Calculated properties

* RuCoPdNi [Pmmm, no. 47], -1.5% (001) biaxial strain: PBE mean atomic volume 12.8 Å3/atom
* Sn2ZrTiO6 [Pmm2], +3% uniaxial strain along [010], other dimensions held: PBEsol average electron effective mass 0.33 m0
* Nb2CPb [P63/mmc, no. 194]: LDA average DOS within approximately ±0.2 eV of the Fermi level 0.456 states/eV per atom
* CoNiCu [I4mm, no. 107]: EAM (force field) mean atomic volume 11.3 Å3/atom
* AlSb, -3% strain applied along the [111] axis: LDA energy relative to the unstrained structure 7.637 meV per atom, applied uniaxial stress (σ > 0 for tension) -2.857 GPa
* In4GaP4As [Cm, no. 8], -2% (001) biaxial strain: PBEsol calculated bandgap energy 0.40 eV
* TiV3O8 [Cmmm, no. 65]: PBE average DOS within approximately ±0.4 eV of the Fermi level 0.479 states/eV per atom, spin polarisation of the electronic states near the Fermi level 88.88 %, largest single-site spin moment (m_max) 0.811 Bohr magnetons
* Cd7ZnSe8 [P3m1, no. 156]: r²SCAN calculated bandgap energy 1.09 eV
* H2SeO3 [P1, no. 1]: PBEsol+D3(BJ) hole eff. mass (directional harmonic avg.) 3.008 m0
* V4Co7Ge6 [Im-3m, no. 229]: PBE largest single-site spin moment (m_max) 0.900 Bohr magnetons
* Hg8SSe3Te4 [C2/m, no. 12]: PBEsol mean atomic volume 24.6 Å3/atom
* NdGaGe [P-6m2, no. 187]: r²SCAN (remark: not the ground state) average DOS within approximately ±0.2 eV of the Fermi level 1.084 states/eV per atom, average Fermi velocity 2.346 10⁵ m/s, spin polarisation of the electronic states near the Fermi level 63.35 %, largest single-site spin moment (m_max) 2.936 Bohr magnetons
* IrNi7Ge2Si6 [Pm, no. 6], +3% (001) biaxial strain: PBE average DOS within approximately ±0.4 eV of the Fermi level 0.309 states/eV per atom, energy relative to the unstrained structure 18.13 meV per atom, average in-plane normal stress (+ tensile, − compressive) 6.993 GPa
* PdCo3Si4 [Pm, no. 6]: GFN1-xTB (tight binding) (remark: without LO-TO splitting) highest-frequency Γ mode without LO–TO splitting 409 cm⁻¹
* LiCuB2Si2 [P-3m1, no. 164], at a pressure of 3 GPa: r²SCAN+D4 average DOS within approximately ±0.2 eV of the Fermi level 0.145 states/eV per atom
* GaAlO3 [Cm], -2.4% biaxial strain in the (100) plane: LAK (remark: doubtful) hole eff. mass (directional harmonic avg.) 3.594 m0
* cuprite Cu2O: PET-OMat-S (machine-learned potential) mean atomic volume 13.1 Å3/atom [measured: volume = 12.97 Å³/atom (diffraction)]
* HfSnS4 [P2/m, no. 10]: rVV10 formation energy from the elements -1.04 eV atom⁻¹
* Pb3GeSn2 [Imm2, no. 44], +4.5% (010) biaxial strain: MACE-MPA-0 (machine-learned potential) mean atomic volume 38.1 Å3/atom
* LiZnSb [P63mc, no. 186]: LDA average electron effective mass 0.12 m0
* rock-salt LaSb [Fm-3m], +0.5% biaxial strain in the (001) plane: PBEsol (remark: doubtful) average DOS within approximately ±0.2 eV of the Fermi level 0.170 states/eV per atom
* GeNbCSn [P3m1, no. 156]: LAK (remark: doubtful: it includes the strain energy of another functional's geometry) formation energy from the elements 0.76 eV atom⁻¹
* cubic perovskite PbTiO3, Pmmm prior to relaxation: SCAN calculated Eg (direct) 2.028 eV
* PtSSe [P3m1], -1% uniaxial strain along [1-100]: PBE+D3(BJ) strain averaged over the two transverse directions 0.428 %
* Ba3SiO [Pm-3m, no. 221]: PBEsol mean atomic volume 29.9 Å3/atom
* GeSe2 [P-3m1]: PBE+D3(BJ) mean atomic volume 22.2 Å3/atom
* GaAl3AsSb3 [Cm, no. 8], -1% (100) biaxial strain: PET-OMAD-S (machine-learned potential) energy relative to the unstrained structure 2.028 meV per atom, average in-plane normal stress (+ tensile, − compressive) -1.195 GPa
* NaMnF4 [P21/c], +2% biaxial strain in the (001) plane: PET-OMat-S (machine-learned potential) energy relative to the unstrained structure 2.481 meV per atom, average in-plane normal stress (+ tensile, − compressive) 1.418 GPa
* PbCdSeTe [R3m, no. 160], -2.4% (10-10) biaxial strain: PET-OMat-S (machine-learned potential) mean atomic volume 28.8 Å3/atom
* VSn2S6, sheet, +1% biaxial strain in its plane: PBEsol average nearest-neighbor distance 2.458 Å, out-of-plane distance between the outermost atoms 2.990 Å, shortest Sn–neighbor distance in the first coordination shell 2.539 Å, longest Sn bond length in the first coordination shell 2.612 Å
* rocksalt GaN [Fm-3m, no. 225]: LDA Voigt–Reuss–Hill shear modulus 177.0 GPa, E_Hill 431.1 GPa, stiffness matrix element C11 411.8 GPa, stiffness matrix element C12 175.9 GPa, stiffness matrix element C44 232.5 GPa [measured: GaN (P63mc): Young's modulus = 323 GPa (single crystal, 298 K); GaN (hexagonal, P63mc): shear modulus = 121 GPa (Voigt average of measured single-crystal stiffnesses)]
* Mn3S2Se [I-4m2, no. 119], -1.2% (001) biaxial strain: PET-OMat-S (machine-learned potential) (remark: not the ground state) mean atomic volume 23.5 Å3/atom